crystal	space group	system	experiment	theory	remark	result
Bi1 Br1 Ca1 S2	C2/m	-	-	TASK	-	electron band mass 0.49 m0
Nb1 Si1 Ta2	Ama2	ε$_{biax}$ = +1% in the (010) plane	-	PBEsol	-	atomic volume 16.4 Å³ per atom
Ag1 Ti1 Zn1	P-6m2	-	-	RPA@r2SCAN	-	formation energy -0.03 eV atom⁻¹
Ag2 Cd1 S1 Se3 Sn1	Pm	-	-	r2SCAN	-	atomic volume 27.3 Å³ per atom
Cu1 P2 Zr1	P4/nmm	-	-	MACE-MPA-0 (machine-learned potential)	-	atomic volume 15.0 Å³ per atom
ordered In$_{0.5}$Ga$_{0.5}$N	R3m	-	-	PET-OMat-S (machine-learned potential)	-	formation energy -0.17 eV atom⁻¹
Fr1 Lu1 S2	P6$_3$/mmc	-	-	r2SCAN	-	wavenumber of the lowest-lying optical phonon at the Brillouin zone centre (negative if imaginary) 34.33 1/cm; average ε$_∞$ 4.866; static refractive index n(0) averaged over directions 2.206; double refraction (n$_e$ − n$_o$) -0.081
Ag2 Hg2 P2 S5 Se3	P1	-	-	r2SCAN	-	formation energy -0.26 eV atom⁻¹
O	P42/mnm	at 3 GPa	-	r2SCAN+D3(BJ)	without LO-TO splitting	highest optical phonon frequency at Γ 1631 1/cm
YCu2GeSi	I4mm	-	-	AM05	-	elastic tensor component C$_{33}$ 208.8 GPa; elastic tensor component C$_{44}$ 83.84 GPa; VRH Poisson's ratio 0.259; longitudinal wave velocity of the polycrystalline aggregate 5.741 km s⁻¹; shear sound speed (polycrystalline) 3.273 km s⁻¹; Debye temperature (elastic) 432.0 K
BGaAl3As5	Imm2	-	-	r2SCAN	-	wavenumber of the lowest-lying optical phonon at the Brillouin zone centre (negative if imaginary) 68.24 1/cm
Be2PN3	Cmc21	-	-	r2SCAN	-	wavenumber of the lowest-lying optical phonon at the Brillouin zone centre (negative if imaginary) 333.1 1/cm; average lattice thermal conductivity at room temperature 108.2 W m-1 K-1; lattice thermal conductivity (κ$_{xx}$ + κ$_{yy}$ + κ$_{zz}$)/3 at room temperature with one isotope per element 108.4 W m-1 K-1
Cu2 Ga1 In1 O16 W4	C2	-	-	PBEsol	-	formation energy -1.87 eV atom⁻¹
Al4 As3 Bi1	P-43m	-	-	GW (G0W0 from r2SCAN)	-	calculated bandgap 1.14 eV
Fe1 Ge2 La1 Mn1	I-4m2	-	-	HSE03	-	density of states N(E) averaged over approximately E$_F$ ± 0.2 eV 0.317 states/eV per atom; DOS spin polarization near E$_F$ -42.16 %; maximum atom-resolved spin moment 4.145 μB
Al1 Fe1 La2 O6	I4/m	ε$_{biax}$ = +3% in the (001) plane	-	r2SCAN+rVV10	not the ground state	maximum atom-resolved spin moment 4.008 μB; energy difference ΔE with respect to the unstrained lattice 19.58 meV per atom; half-trace of the in-plane stress tensor (compression negative) 8.634 GPa
monoclinic As$_2$Se$_3$	-	-1% [001] uniaxial strain	unstrained As2Se3 (P21/c): band gap = 1.8 eV	HSE06+D3(BJ)	-	calculated bandgap 1.68 eV
ordered In$_{0.5}$Al$_{0.5}$S	C2	-	-	r2SCAN	doubtful: this method may have relaxed the cell to another structure than the given one	electron band mass 0.63 m0
H6 Ir1 La1	R-3m	(11-20)-plane biaxial strain: +2.4%, cell clamped out of plane	-	HSE06	-	calculated bandgap 3.40 eV
Sr3InPO3	P63/mmc	-	-	mTASK	doubtful	orientationally averaged effective hole mass (harmonic average) 0.835 m0
In2 S1 Sn1	R-3m	-	-	HSE06	-	atomic volume 25.3 Å³ per atom
Cs1 Se3 Sn1	P-1	-	-	PBEsol	-	calculated bandgap 1.09 eV
Al1 As2 Ga2 In1 P2	Cm	-	-	PBEsol	-	atomic volume 22.7 Å³ per atom
B2 Co1 Ni1	Amm2	-	-	PBEsol	-	VRH Poisson's ratio 0.301; longitudinal wave velocity of the polycrystalline aggregate 8.074 km s⁻¹; shear sound speed (polycrystalline) 4.308 km s⁻¹; Debye temperature (elastic) 725.5 K
Te3SeO8	C2	-	Te3SeO8 (P-1): volume = 14.64 Å³/atom (diffraction)	r2SCAN	-	atomic volume 14.8 Å³ per atom
hcp Fe	P6$_3$/mmc	(11-20)-plane biaxial strain: +1.5%, cell clamped out of plane	-	PET-OMat-S (machine-learned potential)	-	wavenumber of the lowest-lying optical phonon at the Brillouin zone centre (negative if imaginary) 211.2 1/cm
Pb2 S3	C2/m	-	-	rVV10	-	calculated bandgap 0.00 eV
rhombohedral KNbO$_3$	R3m	+0.75% [1-100] uniaxial strain	unstrained KNbO3 (P4mm): volume = 12.98 Å³/atom (diffraction)	PET-OMat-S (machine-learned potential)	doubtful: the cells may differ in a second way, such as a distortion that only some of them made, so their differences needn't come from the stated change	atomic volume 13.7 Å³ per atom
Ag2 Be1 Se1 Sn1 Te3	P1	-	-	PET-OMAD-S (machine-learned potential)	-	formation energy -0.18 eV atom⁻¹
Be1 Cs1 P1	P4/nmm	-	-	SCAN+rVV10	-	orientationally averaged effective hole mass (harmonic average) 0.358 m0
Al1 C1 Ta1 Zr1	P-6m2	-	-	revTPSS	-	atomic volume 15.5 Å³ per atom
MgHfSb	P4/nmm	-	-	HSE06	-	atomic volume 22.7 Å³ per atom